Simulation summary

D019 Co3Mo; DFT (PBEsol); volume 11 Å³ per atom [measured: volume = 11.69 Å³/atom (diffraction)]
W6MoSn [Pm-3]; hybrid DFT (HSE06); volume 16 Å³ per atom